Simulation summary

r²SCAN+rVV10 predicts that thallium metaphosphate in P-421c has a formation energy of -2.01 eV/atom. In the lab, Bi2O2Se (I4/mmm) shows a formation enthalpy of -438 kJ/mol (give or take 0.035, at 298 K, from decomposition pressures). DFT (r2SCAN) gives bismuth oxyselenide in P-3 a formation energy of -1.01 eV/atom. DFT-PBEsol predicts that Mg2NbRhH4 in P4/mmm has a formation energy of -0.26 eV/atom. r²SCAN+rVV10 gives RaNiS2 in Cmcm a formation energy of -1.38 eV/atom. r²SCAN+rVV10 predicts that CsLuI3 in P63/mmc has a formation energy of -1.49 eV/atom. DFT (r2SCAN) gives CaPd3H2 in P4/mmm a formation energy of -0.45 eV/atom. DFT (r2SCAN) gives Mg4ScO4N in I4/m a formation energy of -2.74 eV/atom. HSE06+D3 predicts that MgBe2As2 in P-3m1 has a formation energy of -0.44 eV/atom.